* rock-salt TiN in Fm-3m: LDA density of states within about 0.2 eV of the Fermi energy 0.405 states/eV per atom, average v_F 7.292 10⁵ m/s, G_VRH 215.7 GPa, modulus of elasticity (Hill average) 530.1 GPa, C11 701.2 GPa, C12 138.1 GPa; vs expt.: shear modulus = 192 GPa (cubic), Young's modulus = 440 GPa, C11 = 625 GPa (cubic), C12 = 165 GPa (cubic)
* LuCu2Li in Fm-3m, constrained to the LuCu2In lattice: vdW-DF-cx density of states within about 0.2 eV of the Fermi energy 0.685 states/eV per atom, average v_F 5.417 10⁵ m/s
* L11 PtPd, at 3 GPa: r2SCAN density of states within about 0.2 eV of the Fermi energy 1.690 states/eV per atom, average v_F 3.688 10⁵ m/s
* SrAl4 in I4/mmm, uniaxial strain ε = +1.5% along [001]: PBE (remark: doubtful) density of states within about 0.2 eV of the Fermi energy 0.250 states/eV per atom
* InSe in Pnma: r2SCAN density of states within about 0.2 eV of the Fermi energy 0.222 states/eV per atom
* Fe3Li3Se4 in Cm: PBEsol (remark: not the ground state) density of states within about 0.2 eV of the Fermi energy 0.922 states/eV per atom, spin polarisation near the Fermi level -79.18 %, largest single-site spin moment (m_max) 3.027 Bohr magnetons
* Si2CGe in R3m, (0001) biaxial strain, ε = +1%: GFN1-xTB (tight binding) density of states within about 0.2 eV of the Fermi energy 0.099 states/eV per atom
* TiMoCu6 in Pmm2: AM05 density of states within about 0.2 eV of the Fermi energy 0.378 states/eV per atom
* CrAlB3 in Cm, (001) biaxial strain, ε = -3%: SCAN (remark: doubtful) density of states within about 0.2 eV of the Fermi energy 0.151 states/eV per atom
* δ1-MoN: PBE+rVV10L density of states within about 0.2 eV of the Fermi energy 0.555 states/eV per atom, average v_F 6.186 10⁵ m/s, ΔE (vs. P63mc phase) 98.13 meV/atom
* L12-ordered Fe3Pt, uniaxial strain ε = -1% along [001]: PBEsol density of states within about 0.2 eV of the Fermi energy 1.156 states/eV per atom, spin polarisation near the Fermi level -35.62 %, largest single-site spin moment (m_max) 2.529 Bohr magnetons, strain energy 0.289 meV/atom, uniaxial tensile stress (negative in compression) -0.717 GPa; vs expt.: unstrained Fe3Pt (Pm-3m): ordered moment = 2.7 μB (for Fe)
* VGe2Sb in R3m: RPBE density of states within about 0.2 eV of the Fermi energy 0.872 states/eV per atom, average v_F 2.310 10⁵ m/s
* La2RuAlO6 in I4/m, uniaxial strain ε = +2.4% along [001]: r2SCAN (remark: doubtful: the cells may be in different spin or electronic states, so their differences needn't come from the stated change) density of states within about 0.2 eV of the Fermi energy 0.175 states/eV per atom, spin polarisation near the Fermi level -98.86 %, largest single-site spin moment (m_max) 0.607 Bohr magnetons
* TaS2 in R-3m: LDA (VWN) density of states within about 0.2 eV of the Fermi energy 0.487 states/eV per atom, average v_F 5.327 10⁵ m/s
* HfVC in P3m1, on the lattice of TaVC: r2SCAN density of states within about 0.2 eV of the Fermi energy 0.920 states/eV per atom, average v_F 2.741 10⁵ m/s
* Ba2Sn2N3F3 in Cm: PBE (remark: doubtful) density of states within about 0.2 eV of the Fermi energy 0.244 states/eV per atom